- LiFeS2 (lithium iron sulfide) (C2/m): PBE (remark: doubtful) average DOS within approximately ±0.4 eV of the Fermi level 0.722 states/eV per atom
- Sr2HfRuO6 (strontium hafnium ruthenium oxide) (P4/mbm), -1% biaxial strain in the (001) plane: LDA average DOS within approximately ±0.4 eV of the Fermi level 0.340 states/eV per atom, E_strain 3.191 meV/atom, average in-plane stress (σ_xx + σ_yy)/2 (tensile > 0) -4.116 GPa
- BaSrTi2O6 (barium strontium titanium oxide) (Cm), +3% biaxial strain in the (001) plane: r2SCAN (remark: without LO-TO splitting) ω_max(Γ) 741 cm-1
- β-HfNBr: MACE-MPA-0+D3(BJ) (machine-learned potential) mean atomic volume 18.7 Å3/atom; vs lab value: HfNBr (Pmmn): volume = 21.12 Å³/atom (diffraction)
- ordered In0.6Al0.4Sb (Imm2): SevenNet-0 (machine-learned potential) mean atomic volume 33.9 Å3/atom
- Ga2AlP2As (P3m1), -3.6% biaxial strain in the (0001) plane: GFN1-xTB (tight binding) mean atomic volume 21.2 Å3/atom
- Ca3NAs (Pnma): PBEsol ΔH_f -1.17 eV/atom
- ScInAl2N4 (scandium indium aluminum nitride) (P3m1), -3% biaxial strain in the (10-10) plane, other dimensions held: PBEsol lowest zone-center optical phonon frequency (negative if imaginary) 65.56 cm-1, average ε_∞ 5.844, directionally averaged long-wavelength refractive index 2.417
- LiScF4 (lithium scandium fluoride) (R-3m): PBEsol mean atomic volume 11.0 Å3/atom
- NbMoS2Se2 (P3m1): optB88-vdW mean atomic volume 20.8 Å3/atom
- B3 AlP: GFN1-xTB (tight binding) modulus of rigidity (Hill average) 37.84 GPa, Young's modulus (Voigt–Reuss–Hill average) 96.33 GPa, stiffness matrix element C11 103.8 GPa, stiffness matrix element C12 54.11 GPa, stiffness matrix element C44 50.16 GPa, Hill-averaged Poisson ratio 0.273
- In2AlN3 (indium aluminum nitride) (P3m1), +2% biaxial strain in the (0001) plane: MACE-MPA-0+D3(BJ) (machine-learned potential) E_strain 8.104 meV/atom, average in-plane stress (σ_xx + σ_yy)/2 (tensile > 0) 4.580 GPa
- Sc2Ge2Te5 (P-3m1), +1% uniaxial strain along [1-100]: PBEsol0 calculated band gap 1.66 eV
- ordered Sc0.75In0.25N (Cmmm): PET-MAD-S 1.6+D3(BJ) (machine-learned potential) energy per atom referenced to the C2/m-ordered phase with 46% unlike pairs -5.558 meV/atom
- W2SSeTe2 (P3m1): r2SCAN+rVV10 cell length a 3.385 Å, lattice constant c 13.47 Å, crystallographic density D_x 9.118 g/cm^3, mean nearest-neighbour distance 2.566 Å, smallest first-neighbour distance of tungsten 2.441 Å, distance from tungsten to the furthest atom in its first coordination sphere 2.718 Å
- ordered MoSe1.5Te0.5 (P3m1), +1.5% uniaxial strain along [0001]: LDA mean atomic volume 20.9 Å3/atom
- ordered Hf0.5Zr0.5O2 (I-4m2): LDA static dielectric constant ε_0 13.4; vs lab value: Hf0.5Zr0.5O2 (alloy, Pca21): static permittivity = 36 (10 nm film, 1 kHz, zero bias, oxygen-rich (10 s ozone dose), ferroelectric, small-signal capacitance)
- La2MnCoSi2 (P-4m2), +2% biaxial strain in the (001) plane: PBE ε_⊥ (normal to the (001) plane) -2.892 %
- In2GaB2Sb5 (Imm2): PBE crystallographic density D_x 5.732 g/cm^3, mean nearest-neighbour distance 2.468 Å, cell length a 4.178 Å, b 21.16 Å, lattice constant c 6.092 Å, average distance from the B site to its 4 nearest neighbors 2.373 Å
- intermetallic YNbMo2 (P2/m): PBE ΔH_f 0.33 eV/atom
- Ru2FeSn (Fm-3m): PBEsol net magnetization 1.02 Bohr magnetons per atom; vs lab value: saturation moment per atom = 0.825 μB (Heusler, 77 K, in a field of 7 kOe)
- TaRe2Mo2P5 (tantalum rhenium molybdenum phosphide) (Amm2): PET-OMat-S (machine-learned potential) mean atomic volume 14.7 Å3/atom
- theta-Al2O3, +4.5% biaxial strain in the (001) plane, other dimensions held: PBE (remark: doubtful) E_strain 49.15 meV/atom
- Sn2GeSi3N8 (Pm), +1.5% biaxial strain in the (001) plane: PBEsol electron effective mass m* 0.31 m_e